Compound & Symmetry & System & Method & Result & expt. \\
\hline
LiBGeO4 & I-4 & (001) plane strained biaxially by -2.4% & DFT-PBEsol & lattice parameter along the a axis 4.402 Å; c 7.072 Å; density ρ 3.742 g/cm3; mean NN distance 1.582 Å; minimum first-shell distance around O 1.473 Å; maximum first-shell bond length around oxygen 1.473 Å & unstrained LiBGeO4 (I-4): a = 4.508 Å (powder XRD) \\
Zn2PBr & R3m & (0001) plane strained biaxially by -1% & PBE+D3(BJ) & volume per atom 23 Å3/atom & - \\
Hf5TaC4 & P-3m1 & - & MACE-MPA-0 (machine-learned potential) & formation energy from the elements -0.7 eV atom⁻¹ & - \\
Sn5Zn2O7 & C2/m & - & DFT-r2SCAN & electron effective mass 0.34 m₀ & - \\
SrPbCrNbO6 & F-43m & (001) plane strained biaxially by -2.25% & DFT-PBE & density ρ 7.248 g/cm3; mean NN distance 2.117 Å; minimum first-shell distance around Pb 2.753 Å; maximum first-shell bond length around lead 2.809 Å; out-of-plane strain ε_⊥ for the (001) orientation 1.672 % & - \\
Ti3Ir3GeSi2 & P-6 & (0001) plane strained biaxially by -1% & DFT-PBEsol & lattice parameter along the a axis 6.266 Å; c 3.792 Å; density ρ 10.94 g/cm3; mean NN distance 2.473 Å; minimum first-shell distance around Si 2.364 Å; maximum first-shell bond length around silicon 2.651 Å & - \\
NbW3S8 & P-6m2 & under 1.5 GPa pressure & PBE+D3(BJ) & volume per atom 17 Å3/atom & - \\
ScB7N8 & Cm & - & PBE+D3(BJ) & calculated E_gap 1.1 eV & - \\